Neutral antisite S on the Se sublattice (S<sub>Se</sub>) (site 4 of 5) in SSe<sub>5</sub>Ti<sub>2</sub>Zr (space group P3m1) (36-atom supercell) was studied in PBE+D3(BJ), where its DOS within ~0.4 eV of E<sub>F</sub> equals 0.259 states/eV per atom.
Within PBEsol, Sn substituting for Ge (Sn<sub>Ge</sub>) (site 1 of 2) in Ge<sub>3</sub>Si<sub>7</sub> (space group C2) (on 1 of 9 sublattice sites) (remark: doubtful: it includes the strain energy of another functional's geometry) is found to have a substitutional energy of 0.40 eV.
Within LDA, a sheet of S<sub>2</sub>W (space group P6<sub>3</sub>/mmc) (2-layer) is found to have an ionization energy of 5.50 eV. Experiment gives S2W (R3m) an ionisation energy of 5.74 eV (film, 1 layer).
Li substituting for Cu (Li<sub>Cu</sub>) in lautite (AsCuS) (on 1 of 8 sublattice sites) was studied in PBEsol (remark: doubtful: it includes the strain energy of another functional's geometry), where its substitutional energy equals -1.55 eV.
Li substituting for Mg (site 2 of 2) in Mg3CdF8 (space group Cmcm) (1 in 6) was studied in PBEsol (remark: doubtful), where its M<sub>tot</sub> per cell equals 0.341 μB and its max. atomic spin moment m<sub>s</sub> equals 0.118 μB.
Within PBEsol, a sheet of GaInS<sub>2</sub> (space group R3m) (3-layer) (remark: doubtful) is found to have a CBM depth below vacuum of 5.16 eV.
The (10-11) surface plane of hcp Rh (space group P6<sub>3</sub>/mmc) (8.2 Å thick) was studied in PBEsol, where its surface formation energy equals 2.54 J/m2.
Within PBE, the (100) surface plane of C<sub>3</sub>N<sub>3</sub>Nb<sub>4</sub>V<sub>2</sub> (space group C2/m) (13.7 Å thick) is found to have a DOS within ~0.2 eV of E<sub>F</sub> of 0.509 states/eV per atom.